Simulation summary

We ran MACE-MPA-0 (machine-learned potential) on HgCdC2O6 [R-3] and found that its Voigt–Reuss–Hill shear modulus is 18.59 GPa, its Young's modulus E in the Hill approximation is 51.78 GPa, its stiffness matrix element C11 is 141.8 GPa, its stiffness matrix element C12 is 93.28 GPa, its stiffness matrix element C13 is 63.79 GPa and its stiffness matrix element C33 is 73.13 GPa. We ran PET-OMat-S (machine-learned potential) on the Fe-Co-Pd-Ni compound Fe2Co2PdNi [Cm, #8] and found that its Voigt–Reuss–Hill shear modulus is 58.85 GPa, its Young's modulus E in the Hill approximation is 158.9 GPa, its ν (Hill average) is 0.350, its longitudinal wave speed cL in a polycrystal is 5.291 km s⁻¹, its speed of sound (shear waves, polycrystal) is 2.543 km s⁻¹ and its ΘD (elastic) is 371.8 K. We ran SevenNet-0 (machine-learned potential) on the Hf-Pd compound HfPd5 [F-43m, #216] and found that its Voigt–Reuss–Hill shear modulus is 31.76 GPa, its Young's modulus E in the Hill approximation is 89.01 GPa, its stiffness matrix element C11 is 182.2 GPa, its stiffness matrix element C12 is 133.9 GPa and its stiffness matrix element C44 is 38.15 GPa. Measurements on CuBr (F-43m) find a C11 of 43.5 GPa, a C12 of 34.9 GPa and a C44 of 14.7 GPa. When gamma-CuBr is calculated with GFN1-xTB (tight binding), the Voigt–Reuss–Hill shear modulus is 11.70 GPa, the Young's modulus E in the Hill approximation is 32.62 GPa, the stiffness matrix element C11 is 60.09 GPa, the stiffness matrix element C12 is 46.53 GPa and the stiffness matrix element C44 is 16.87 GPa. We ran SevenNet-0 (machine-learned potential) on Ag2TaNbO6 [R3] and found that its Voigt–Reuss–Hill shear modulus is 19.24 GPa, its Young's modulus E in the Hill approximation is 54.88 GPa, its stiffness matrix element C11 is 176.3 GPa, its stiffness matrix element C12 is 112.7 GPa, its stiffness matrix element C13 is 91.06 GPa and its stiffness matrix element C33 is 174.8 GPa. When the Ni-Cu-Sn compound NiCuSn2 [Pnnm, #58] is calculated with SevenNet-0 (machine-learned potential), the Voigt–Reuss–Hill shear modulus is 18.22 GPa and the Young's modulus E in the Hill approximation is 51.17 GPa. We ran SevenNet-0 (machine-learned potential) on the titanium zirconium chromium nitride TiZrCrN3 [I4mm, #107] and found that its Voigt–Reuss–Hill shear modulus is 86.59 GPa, its Young's modulus E in the Hill approximation is 234.1 GPa, its stiffness matrix element C11 is 431.1 GPa, its stiffness matrix element C12 is 288.4 GPa, its stiffness matrix element C13 is 187.2 GPa and its stiffness matrix element C33 is 286.6 GPa. We ran PET-OMat-S (machine-learned potential) on ordered AlP0.625As0.25Sb0.125 [R3m, #160] and found that its Voigt–Reuss–Hill shear modulus is 40.42 GPa, its Young's modulus E in the Hill approximation is 102.0 GPa, its stiffness matrix element C11 is 129.6 GPa, its stiffness matrix element C12 is 44.75 GPa, its stiffness matrix element C13 is 36.97 GPa and its stiffness matrix element C33 is 148.0 GPa. We ran Stillinger-Weber (force field) on CdHg2Te3 [C222] and found that its Voigt–Reuss–Hill shear modulus is 16.15 GPa and its Young's modulus E in the Hill approximation is 42.99 GPa. When Bi2SeTe2 [R3m, #160] is calculated with PBE+D3(BJ), the Voigt–Reuss–Hill shear modulus is 23.93 GPa, the Young's modulus E in the Hill approximation is 59.75 GPa, the stiffness matrix element C11 is 78.55 GPa, the stiffness matrix element C12 is 21.16 GPa and the stiffness matrix element C13 is 27.93 GPa. We ran PET-OMat-S (machine-learned potential) on the chromium indium titanium oxide CrIn2TiO6 [P-6m2, #187] and found that its Voigt–Reuss–Hill shear modulus is 55.42 GPa, its Young's modulus E in the Hill approximation is 149.0 GPa, its stiffness matrix element C11 is 228.4 GPa, its stiffness matrix element C12 is 160.6 GPa, its stiffness matrix element C13 is 101.6 GPa and its stiffness matrix element C33 is 253.5 GPa. We ran Stillinger-Weber (force field) on Hg4CdSeTe4 [R3m] and found that its Voigt–Reuss–Hill shear modulus is 16.14 GPa, its Young's modulus E in the Hill approximation is 43.14 GPa, its stiffness matrix element C11 is 67.89 GPa, its stiffness matrix element C12 is 33.54 GPa, its stiffness matrix element C13 is 30.84 GPa and its stiffness matrix element C33 is 69.65 GPa. When the strontium lead hafnium oxide SrPbHf2O6 [P4/mmm, #123] is calculated with SevenNet-l3i5 (machine-learned potential), the Voigt–Reuss–Hill shear modulus is 87.56 GPa, the Young's modulus E in the Hill approximation is 223.1 GPa, the stiffness matrix element C11 is 326.8 GPa, the stiffness matrix element C12 is 82.63 GPa, the stiffness matrix element C13 is 83.68 GPa and the stiffness matrix element C33 is 326.8 GPa. We ran Stillinger-Weber (force field) on ordered ZnS0.25Se0.25Te0.5 [P3m1, #156] and found that its Voigt–Reuss–Hill shear modulus is 34.15 GPa, its Young's modulus E in the Hill approximation is 90.46 GPa, its stiffness matrix element C11 is 153.0 GPa, its stiffness matrix element C12 is 75.14 GPa, its stiffness matrix element C13 is 53.07 GPa and its stiffness matrix element C33 is 117.1 GPa. When Ta2W2C3N [Fmm2, #42] is calculated with MACE-MPA-0 (machine-learned potential), the Voigt–Reuss–Hill shear modulus is 164.7 GPa, the Young's modulus E in the Hill approximation is 433.7 GPa, the ν (Hill average) is 0.317, the longitudinal wave speed cL in a polycrystal is 6.388 km s⁻¹, the speed of sound (shear waves, polycrystal) is 3.306 km s⁻¹ and the ΘD (elastic) is 499.4 K. When Hg3S2Se [Cm] is calculated with MACE-MPA-0 (machine-learned potential), the Voigt–Reuss–Hill shear modulus is 13.48 GPa, the Young's modulus E in the Hill approximation is 36.69 GPa, the ν (Hill average) is 0.361, the longitudinal wave speed cL in a polycrystal is 2.922 km s⁻¹, the speed of sound (shear waves, polycrystal) is 1.363 km s⁻¹ and the ΘD (elastic) is 149.7 K. When Hg6S2Se3Te [P3m1] is calculated with PET-MAD-S 1.6 (machine-learned potential), the Voigt–Reuss–Hill shear modulus is 13.54 GPa, the Young's modulus E in the Hill approximation is 37.03 GPa, the stiffness matrix element C11 is 64.88 GPa, the stiffness matrix element C12 is 39.33 GPa, the stiffness matrix element C13 is 32.96 GPa and the stiffness matrix element C33 is 80.08 GPa. We ran PET-OMAD-S (machine-learned potential) on ordered W0.25Mo0.75N [P-6m2, #187] and found that its Voigt–Reuss–Hill shear modulus is 196.8 GPa, its Young's modulus E in the Hill approximation is 497.0 GPa, its stiffness matrix element C11 is 560.0 GPa, its stiffness matrix element C12 is 217.6 GPa, its stiffness matrix element C13 is 230.2 GPa and its stiffness matrix element C33 is 678.6 GPa. We ran SevenNet-l3i5 (machine-learned potential) on LaYFe2O6 [P-3m1] (remark: not the ground state) and found that its Voigt–Reuss–Hill shear modulus is 48.04 GPa, its Young's modulus E in the Hill approximation is 129.9 GPa, its stiffness matrix element C11 is 187.7 GPa, its stiffness matrix element C12 is 114.2 GPa, its stiffness matrix element C13 is 128.7 GPa and its stiffness matrix element C33 is 205.4 GPa. We ran PET-OMat-S (machine-learned potential) on the scandium nickel tin telluride Sc2Ni2SnTe [R3m, #160] and found that its Voigt–Reuss–Hill shear modulus is 59.41 GPa, its Young's modulus E in the Hill approximation is 145.5 GPa, its stiffness matrix element C11 is 165.5 GPa, its stiffness matrix element C12 is 50.36 GPa, its stiffness matrix element C13 is 48.54 GPa and its stiffness matrix element C33 is 166.5 GPa. We ran GFN1-xTB (tight binding) on the indium gallium phosphide InGa5P6 [R3, #146] and found that its Voigt–Reuss–Hill shear modulus is 37.32 GPa, its Young's modulus E in the Hill approximation is 95.31 GPa, its stiffness matrix element C11 is 125.4 GPa, its stiffness matrix element C12 is 49.82 GPa, its stiffness matrix element C13 is 35.67 GPa and its stiffness matrix element C33 is 147.7 GPa. We ran PET-OMat-S (machine-learned potential) on L12 YAl3 and found that its Voigt–Reuss–Hill shear modulus is 55.31 GPa, its Young's modulus E in the Hill approximation is 132.1 GPa, its stiffness matrix element C11 is 146.2 GPa, its stiffness matrix element C12 is 34.69 GPa, its stiffness matrix element C44 is 55.01 GPa and its ν (Hill average) is 0.194. Measurements on unstrained CuO (C2/c) find a shear modulus of 47 GPa (polycrystal, measured elastic data extrapolated to full density), a Young's modulus of 125 GPa (polycrystal, measured elastic data extrapolated to full density) and a Poisson's ratio of 0.31 (polycrystal, measured elastic data extrapolated to full density). We ran PET-OMat-S (machine-learned potential) on the copper oxide CuO [Fm-3m, #225] (with the lattice vectors of NiO) and found that its Voigt–Reuss–Hill shear modulus is 12.97 GPa, its Young's modulus E in the Hill approximation is 37.89 GPa, its stiffness matrix element C11 is 172.4 GPa, its stiffness matrix element C12 is 155.9 GPa, its stiffness matrix element C44 is 17.60 GPa and its ν (Hill average) is 0.461. We ran PET-OMat-S (machine-learned potential) on ordered Ta0.5Nb0.5Te4 [P422, #89] and found that its Voigt–Reuss–Hill shear modulus is 11.65 GPa, its Young's modulus E in the Hill approximation is 30.61 GPa, its stiffness matrix element C11 is 39.19 GPa, its stiffness matrix element C12 is 24.81 GPa, its stiffness matrix element C13 is 9.74 GPa and its stiffness matrix element C33 is 84.58 GPa.